DFT results

compound; case; theory; average volume per atom [Å^3/atom]; observed
simple cubic barium bismuthate; at 4 GPa; LAK; 16.6; BaBiO3 (C2/m) at ambient pressure: volume 16.35 Å³/atom (diffraction)